DFT results

crystal; symmetry; system; functional; remark; result; experiment
Ca2Fe5B4; Fmmm; -; DFT-PBE; -; calculated gap between filled and empty bands at the mesh's k-points, which can be wider than the band gap (0 if under 0.1 eV) 0.00 eV; -
WMoS2Se2; Pm; -1.5% biaxial strain in the (001) plane; revPBE; -; calculated band gap 0.8 eV; WMoS2Se2 (alloy, P63/mmc): optical gap 1.74 eV (nanostructure, UV-Vis absorbance)
ordered IrGe0.25Si0.75; #6; -; PET-OMat-S (machine-learned potential); without LO-TO splitting; top optical phonon 411 cm-1; -
GeSb2Se2Te2; #166; -; MACE-MPA-0 (machine-learned potential); -; volume 27 Å³/atom; -